First-principles data

| compound | symmetry | case | method | calculated E_gap [eV] | experiment |
|---|---|---|---|---|---|
| CuRhMoW | Pmmm | - | MS2 | 0.00 | - |
| Zn2SrO3 | Immm | - | PBEsol | 1.30 | - |
| Cs2Li4Br3Cl3 | I222 | - | LAK | 5.74 | - |
| Al2PAsO8 | Cmmm | - | mTASK | 3.78 | - |
| Al2GaP3 | Imm2 | - | RS-DDH | 2.22 | - |
| ZnCd2MgO4 | Cm | - | HSE06 | 1.72 | - |
| 3R-GaAgO2 | - | +1% uniaxial strain along [11-20] | mTASK | 1.52 | unstrained GaAgO2 (3-layer polytype, R-3m): band gap = 2.5 eV (powder, diffuse reflectance) |
| PbWO3 | Pm-3m | - | HSE06 | 0.00 | - |